Task: estimate the HSE06@PBE result for InAl2P2As (I-4m2, tetragonal) (ε_biax = +3% in the (001) plane, all other strains zero).
Answer: theoretical smallest direct gap 2.171 eV

Task: estimate the r2SCAN result for B2 HfRu (Pm-3m).
Answer: electron-phonon coupling constant λ 0.103 and electrons' mean free path at 300 K 52.19 nm

Q: What does PBEsol give for CdAs2O6 (P-31m, trigonal) (pressurized to 3 GPa)?
A: The lattice constant a is 4.879 Å, the lattice constant c is 4.823 Å, the density is 5.983 g/cm³, the mean distance to the nearest neighbour is 1.902 Å, the shortest distance from Cd to its first shell of neighbours is 2.288 Å and the longest distance from Cd to its first shell of neighbours is 2.288 Å.
As measured, CdAs2O6 (P-31m) at ambient pressure has a = 4.827, c = 4.866 Å (293 K, diffraction).

Q: What does HSE06 give for CaGaSiH (P3m1, trigonal) (biaxially strained by +1.5% in the (0001) plane)?
A: The theoretical band gap is 0.55 eV.

Q: What does AM05 give for InAl2AsSb2 (I-4m2, tetragonal)?
A: The mean electron mass is 0.06 electron masses.

Task: estimate the RPBE result for InPS4 (I-4, tetragonal).
Answer: theoretical band gap 2.48 eV
Measurements on it find a band gap of 3.44 eV.

Task: estimate the PBEsol result for rock-salt BaS.
Answer: lattice constant a 6.343 Å, density 4.409 g/cm³, mean distance to the nearest neighbour 3.172 Å and mean distance from Ba to its 6 nearest neighbours 3.172 Å
In experiments on it, a = 6.386 Å (rock salt) and the density is 4.25 g/cm³ (cubic, 298 K).

Task: estimate the PET-MAD-S 1.6 (machine-learned potential) result for trigonal Mg3Sb2 (pressurized to 2 GPa).
Answer: mean lattice thermal conductivity at 300 K 2.107 W/(m K), lattice thermal conductivity across the c axis at 300 K 1.937 W/(m K), lattice thermal conductivity along the c axis at 300 K 2.449 W/(m K) and mean lattice thermal conductivity at 300 K with a single isotope of each element 2.126 W/(m K)
Experiment gives Mg3Sb2 (P-3m1) a thermal conductivity of 1.4 W/(m K) (300 K, lattice part, p-type, approximate). Experiment gives Mg3Sb2 (P-3m1) at ambient pressure a thermal conductivity of 1.55 W/(m K) (single crystal, in the basal plane, steady state below 300 K) and a thermal conductivity of 2.08 W/(m K) (295 K).

Q: What does PBEsol give for AlBNSb (R3m, rhombohedral)?
A: The density of states within about 0.2 eV of the Fermi level is 0.154 states/eV per atom, the mean Fermi velocity is 5.287 10⁵ m/s, the shear modulus (Hill average) is 58.32 GPa, the Young's modulus (Hill average) is 149.8 GPa, the elastic constant C11 is 215.7 GPa and the elastic constant C12 is 66.94 GPa.

Task: estimate the WC result for RbO3Br (R3m) (+1% biaxial strain in the (0001) plane).
Answer: volume 18.1 Å³ per atom

Q: What does r2SCAN give for GaAlAs2 (P3m1, trigonal)?
A: The volume is 22.8 Å³ per atom.

Q: What does PBE give for ScAuGe (P63mc, hexagonal) (biaxially strained by +1% in the (0001) plane)?
A: The volume is 19.2 Å³ per atom.
In the lab, unstrained ScAuGe (P63mc) shows a volume of 18.34 Å³/atom (diffraction).

Task: estimate the PET-OMAD-S (machine-learned potential) result for NiAs-type VP (P63/mmc).
Answer: bulk modulus 169 GPa

Q: What does PBEsol give for LaYS2 (P4/mmm, tetragonal)?
A: The density is 5.383 g/cm³, the mean distance to the nearest neighbour is 2.822 Å, the mean distance from La to its 6 nearest neighbours is 2.824 Å and the mean distance from Y to its 6 nearest neighbours is 2.824 Å.

Task: estimate the r2SCAN result for SnZn2O3 (I4/mmm).
Answer: volume 12.3 Å³ per atom

Task: estimate the LDA result for tetragonal PbTiO3 (P4mm, tetragonal) (pressurized to 5 GPa).
Answer: hole mass (harmonic mean over directions) 0.402 m_e

Q: What does GW (G₀W₀@PBE) give for BeO (P42/mnm, tetragonal)?
A: The theoretical smallest direct gap is 10.04 eV.
Measurements on BeO (wurtzite, P63mc) find a band gap of 10.6 eV.

Task: estimate the AM05 result for B2 ScRu.
Answer: density of states within about 0.2 eV of the Fermi level 0.910 states/eV per atom, mean Fermi velocity 5.257 10⁵ m/s, shear modulus (Hill average) 57.29 GPa, Young's modulus (Hill average) 153.0 GPa, elastic constant C11 253.3 GPa and elastic constant C12 106.1 GPa
As measured, ScRu (Pm-3m) has a Young's modulus of 155 GPa (B2).

Q: What does optB88-vdW give for AlBN2 (P-4m2, tetragonal) (biaxially strained by +2% in the (110) plane) (remark: doubtful)?
A: The mean electron mass is 0.42 electron masses.

Task: estimate the PBEsol result for Ta (Im-3m).
Answer: electrons' mean free path at 300 K 3.691 nm

Task: estimate the PBEsol result for alpha-Hf (remark: without LO-TO splitting).
Answer: top optical phonon 105 cm⁻¹

Task: estimate the PBE result for LiGa (Fd-3m, cubic).
Answer: volume 15.6 Å³ per atom
Measurements on it find a volume of 14.67 Å³/atom (diffraction).

Q: What does PBEsol give for zinc-blende GaP (F-43m, cubic)?
A: The elastic constant C44 is 67.35 GPa, the Poisson's ratio (Hill average) is 0.242, the Vickers hardness (empirical estimate) is 8.007 GPa, the longitudinal speed of sound in a polycrystal is 6.119 km/s, the transverse speed of sound in a polycrystal is 3.571 km/s and the elastic Debye temperature is 433.6 K.
As measured, it has a C44 of 70.3 GPa (zincblende, 300 K), a Poisson's ratio of 0.244 (isotropic average of measured elastic constants), a Knoop hardness of 9 GPa, a longitudinal speed of sound of 6.3 km/s, a transverse speed of sound of 3.75 km/s and a Debye temperature of 446 K (300 K).

Task: estimate the LDA result for BaPbW2O8 (I-4, tetragonal).
Answer: hole mass (harmonic mean over directions) 2.189 m_e, shear modulus (Hill average) 25.33 GPa, Young's modulus (Hill average) 68.60 GPa, highest zone-centre vibration of the computed cell 918.5 cm⁻¹, energy of mixing from PbWO4 and BaWO4 in the I41/a structure 6.339 meV/atom and Poisson's ratio (Hill average) 0.354

Task: estimate the PBEsol result for sphalerite ZnSe (pressurized to 1.5 GPa).
Answer: lattice constant a 5.590 Å, density 5.488 g/cm³, mean distance to the nearest neighbour 2.421 Å, shortest distance from Zn to its first shell of neighbours 2.421 Å, longest distance from Zn to its first shell of neighbours 2.421 Å and change in volume -2.120 %
In experiments on ZnSe (cubic, F-43m) at ambient pressure, a = 5.668 Å (300 K). In experiments on ZnSe (stilleite, cubic, F-43m) at ambient pressure, the density is 5.263 g/cm³ (298 K, X-ray cell volume).

Q: What does PET-OMAD-S (machine-learned potential) give for anatase TiO2 (I41/amd, tetragonal) (pressurized to 7.5 GPa)?
A: The elastic constant C44 is 35.74 GPa, the Poisson's ratio (Hill average) is 0.371, the longitudinal speed of sound in a polycrystal is 8.151 km/s, the transverse speed of sound in a polycrystal is 3.693 km/s and the elastic Debye temperature is 560.1 K.
In the lab, TiO2 (phase not stated) at ambient pressure shows a Debye temperature of 760 K (calorimetric, low-temperature limit). In the lab, TiO2 (rutile, P42/mnm) at ambient pressure shows a Poisson's ratio of 0.28, a longitudinal speed of sound of 9.21 km/s and a transverse speed of sound of 5.4 km/s (single crystal).

Q: What does PBEsol give for SiSn (R-3m, rhombohedral)?
A: The elastic constant C13 is 40.56 GPa, the elastic constant C33 is 114.5 GPa, the elastic constant C44 is 22.94 GPa, the Poisson's ratio (Hill average) is 0.330, the Vickers hardness (empirical estimate) is 3.092 GPa and the longitudinal speed of sound in a polycrystal is 4.205 km/s.

Q: What does PBEsol give for wurtzite ZnS (P63mc, hexagonal) (initial structure: wurtzite)?
A: The theoretical band gap is 2.16 eV.
Experiment gives it a band gap of 3.87 eV.

Q: What does PBEsol give for half-Heusler MgPdSb (F-43m)?
A: The bulk modulus is 91 GPa.

Q: What does LDA give for 3C-SiC (F-43m, cubic) (+2% axial strain along [110] at fixed cross-section)?
A: The mean electron mass is 0.29 electron masses.
As measured, unstrained SiC (zincblende, F-43m) has an electron mass of 0.31 m_e.

Task: estimate the PET-OMAD-S (machine-learned potential) result for rock-salt PbSe (pressurized to 2 GPa).
Answer: bulk modulus 57 GPa
Experiment gives PbSe (rock salt, Fm-3m) a bulk modulus of 47.9 GPa (298 K, high-pressure neutron powder diffraction).

Task: estimate the LDA result for WMoC (I-4m2, tetragonal).
Answer: volume 12.0 Å³ per atom